Simulation summary

With MACE-MPA-0 (machine-learned potential), we obtain for CoNi4Si10 in C2/m (remark: without LO-TO splitting) an ω_max(Γ) of 343 cm^-1.
With GGA-PBE, we obtain for AuAlS2 in C2/m a density of states within about 0.2 eV of the Fermi energy of 0.135 states/eV per atom.
Calculations on Mo3ReS8 in Imm2 with GFN1-xTB (tight binding) (remark: doubtful: it relaxed to a cell whose proportions differ from the given one's by over 8%) yield a density of states within about 0.4 eV of the Fermi energy of 0.229 states/eV per atom.
Calculations on Ru2Co2PtAl5 in P4mm (uniaxially strained by -2.4% along [001]) with GGA-PBE yield an atomic volume of 12.9 Å³ per atom.
With MACE-MPA-0 (machine-learned potential), we obtain for Hg3S2Se in P3m1 a Voigt–Reuss–Hill shear modulus of 13.72 GPa, a Young's modulus (Voigt–Reuss–Hill average) of 37.31 GPa, an elastic constant C11 of 63.02 GPa, an elastic constant C12 of 37.96 GPa, an elastic constant C13 of 30.15 GPa and an elastic constant C33 of 77.71 GPa.
With PET-OMat-S (machine-learned potential), we obtain for TaIrCo2 in P4/mmm a lowest optical-branch frequency at the BZ center (negative for an imaginary mode) of 120.6 cm^-1.
With rev-vdW-DF2, we obtain for GaN in P6_3/mmc (P = 3 GPa) an atomic volume of 14.3 Å³ per atom. In the lab, GaN (P63mc) at ambient pressure shows a volume of 11.52 Å³/atom (diffraction).
Calculations on Ga3AlN2Sb2 in Cm with PET-MAD-S 1.6 (machine-learned potential) yield a lowest optical-branch frequency at the BZ center (negative for an imaginary mode) of 59.37 cm^-1.
Calculations on TiCoGa5 in P4/mmm with DFT-LDA (remark: doubtful: it includes the strain energy of another functional's geometry) yield an E_f of -0.39 eV per atom.
Calculations on Mn2SiMoO7 in Cm with PET-OMat-S (machine-learned potential) (remark: without LO-TO splitting) yield an ω_max(Γ) of 921 cm^-1.
With LAK, we obtain for Sc2Al3In3O12 in R3 (remark: doubtful: it includes the strain energy of another functional's geometry) an E_f of -2.88 eV per atom.
Calculations on GaY2N3 in P3m1 with PET-OMAD-S (machine-learned potential) yield a lowest optical-branch frequency at the BZ center (negative for an imaginary mode) of 59.38 cm^-1.
With PBE+D3(BJ), we obtain for LuAgPF in R3m (P = 8 GPa) a lattice parameter a of 4.032 Å, a lattice constant c of 12.98 Å, a density of 9.073 g cm⁻³, a mean nearest-neighbour (NN) spacing of 2.400 Å, a minimum first-shell coordination distance d_min of F of 2.380 Å and a longest F–neighbour distance in the first coordination sphere of 2.380 Å.
With MACE-MPA-0 (machine-learned potential), we obtain for Cs2AgScF6 in Fm-3m (on the lattice of Cs2AgGaF6) a polycrystalline longitudinal elastic wave velocity v_l of 3.790 km/s, a polycrystalline transverse sound velocity of 1.763 km/s and a Debye characteristic temperature from elastic data of 224.8 K.
Calculations on a 2D sheet of HfNbS4 (-1% equibiaxial in-plane strain) with DFT-LDA yield a WF of 5.59 eV.
With DFT-LDA, we obtain for HfZrTiN3 in P3m1 (+1.6% biaxial strain in the (0001) plane, other dimensions held) a density of states within about 0.4 eV of the Fermi energy of 0.349 states/eV per atom, a strain-induced change in total energy of 10.92 meV atom⁻¹ and a mean in-plane stress σ_∥ (positive = tensile) of 10.16 GPa.
Calculations on Ga3Al2P5 in R3m with GGA-PBEsol yield a calculated band-gap energy of 1.38 eV.
Calculations on CaMgAsI in Pmm2 (ε_biax = +1% in the (001) plane) with GGA-PBEsol yield a lattice parameter a of 4.543 Å, a unit-cell edge length b of 4.756 Å, a lattice constant c of 6.655 Å, a density of 3.074 g cm⁻³, a mean nearest-neighbour (NN) spacing of 2.727 Å and a minimum first-shell coordination distance d_min of Ca of 2.790 Å.
Calculations on Sr2PbSnO6 in Fm-3m with HSE06 hybrid DFT yield a calculated direct band gap of 1.363 eV.
Calculations on B2 RuAl in Pm-3m (ε_biax = +1.2% in the (001) plane) with GGA-PBEsol yield an atomic volume of 13.4 Å³ per atom. Experimentally, unstrained RuAl (Pm-3m) has a volume of 13.39 Å³/atom (diffraction).
Calculations on CrTaN2 in P4/mmm (spins alternating (001) planes) with WC yield a magnetization M of 0.00 μB/atom.
Calculations on NiZnSn2 in P-3m1 (-2% biaxial strain in the (0001) plane) with GGA-PBE (remark: without LO-TO splitting) yield an ω_max(Γ) of 205 cm^-1.
Calculations on W6Mo in Fmmm (ε_biax = -2% in the (010) plane) with r2SCAN meta-GGA yield an atomic volume of 15.4 Å³ per atom.
Calculations on Hf3CN2 in P-3m1 (uniaxial strain ∥ [0001]: +2%, transverse dimensions constant) with PET-OMat-S (machine-learned potential) yield a strain-induced change in total energy of 6.034 meV atom⁻¹ and a σ_uniaxial (tensile > 0) of 7.996 GPa.
Calculations on Ag6GeCrS8 in Pm (ε_biax = +1% in the (010) plane) with GGA-PBEsol yield a strain-induced change in total energy of 1.011 meV atom⁻¹ and a mean in-plane stress σ_∥ (positive = tensile) of 0.774 GPa.
With optB86b-vdW, we obtain for Nb2AgCu3 in P3m1 an atomic volume of 15.1 Å³ per atom.
Calculations on Cd3BeS2Se2 in Cmm2 with PBEsol+SOC (remark: doubtful) yield a hole effective mass (harmonic mean over directions) of 0.377 mₑ.
With GGA-PBEsol, we obtain for CoPdNi2Ge4 in Pm (ε_biax = -1.2% in the (001) plane) a longest Ge–neighbour distance in the first coordination sphere of 2.740 Å and a lattice strain perpendicular to the (001) planes of 1.417 %.
With GGA-PBEsol, we obtain for Rh in Fm-3m a density of 12.65 g cm⁻³, a mean nearest-neighbour (NN) spacing of 2.673 Å, a lattice parameter a of 3.780 Å and a Rh-site bond length averaged over the 12 nearest neighbours of 2.673 Å. As measured, it has a density of 12.41 g/cm³ (at STP) and a = 3.803 Å (296 K, X-ray diffraction).
With r2SCAN meta-GGA, we obtain for Tl4PbTe3 in I4/mcm a lattice parameter a of 8.961 Å, a lattice constant c of 13.31 Å, a density of 8.747 g cm⁻³ and a mean nearest-neighbour (NN) spacing of 3.224 Å. When it is measured, a = 8.84, c = 13.06 Å (tetragonal) and the density is 9.161 g/cm³ (tetragonal, calculated from measured lattice parameters, X-ray).
With PET-OMat-S (machine-learned potential), we obtain for Sn2Ge3Si3 in Pm a lowest optical-branch frequency at the BZ center (negative for an imaginary mode) of 31.70 cm^-1.
Calculations on NaAlSiO4 in P6_3 with r2SCAN meta-GGA (remark: doubtful) yield a hole effective mass (harmonic mean over directions) of 1.974 mₑ.